We ran DFT-PBE on FeCo₃O₆ (space group R3) and found that its largest atom-resolved magnetic moment is 0.97 μB, its magnetisation μ_0M is 0.13 T and its magnetic energy difference ΔE = E_other − E_FM (lowest-energy other order) is 2.8 meV per magnetic atom. When Li3GaP2 (space group Cmce) is calculated with r2SCAN+rVV10, the average volume per atom is 16 Å^3/atom. We ran DFT-r2SCAN on SnEu₃O (space group Pm3̄m) and found that its largest atom-resolved magnetic moment is 6.68 μB, its magnetisation μ_0M is 1.95 T, its Fermi-level spin polarization magnitude is 97 % and its magnetic energy difference ΔE = E_other − E_FM (lowest-energy other order) is 27 meV per magnetic atom. We ran r2SCAN+U fit to orders, Monte Carlo on MnPdF4 (space group Pmn21) and found that its Néel temperature from energy mapping is 206 K. We ran r2SCAN+rVV10 on SrB₂O₄ (strontium metaborate) (space group Aea2) and found that its average volume per atom is 12 Å^3/atom. In experiments on SrB2O4 (Pbcn), the volume is 12.26 Å³/atom (293 K, diffraction). When LaPb₂SbO₆ (space group R3) is calculated with DFT-HSE06, the calculated smallest valence-to-conduction band separation at the same k-point is 4.07 eV, the density ρ is 8.05 g cm⁻³ and the E_compound − E_competing phases is 78 meV atom⁻¹. When rhabdophane-type lanthanum(III) phosphate is calculated with DFT-PBE, the density ρ is 3.91 g cm⁻³, the E_compound − E_competing phases is -135 meV atom⁻¹ and the cohesion energy is 6.38 eV/atom. As measured, LaPO4 (monazite, P21/c) has a density of 5.08 g/cm³ (calculated from cell). When RhTe₆Cl₃ (space group R3̄c) is calculated with r2SCAN+rVV10, the density ρ is 5.09 g cm⁻³, the E_compound − E_competing phases is 45 meV atom⁻¹ and the cohesion energy is 2.92 eV/atom. When CuPtK (space group Cmcm) is calculated with DFT-r2SCAN, the average volume per atom is 25 Å^3/atom. When ilmenite-type NaNbO3 (space group R-3) is calculated with DFT-PBE, the formation energy is -2.5 eV/atom. As measured, NaNbO3 (orthorhombic, Pbcm) has a formation enthalpy of -1287 kJ/mol (298 K). We ran DFT-r2SCAN on Ta₃Gd₂N₅ (space group P6₃/mmc) and found that its formation energy is -1.4 eV/atom. We ran DFT-PBE on Sr₃As₂ (tristrontium diarsenide) (space group P3̄m1) and found that its calculated smallest valence-to-conduction band separation at the same k-point is 1.11 eV.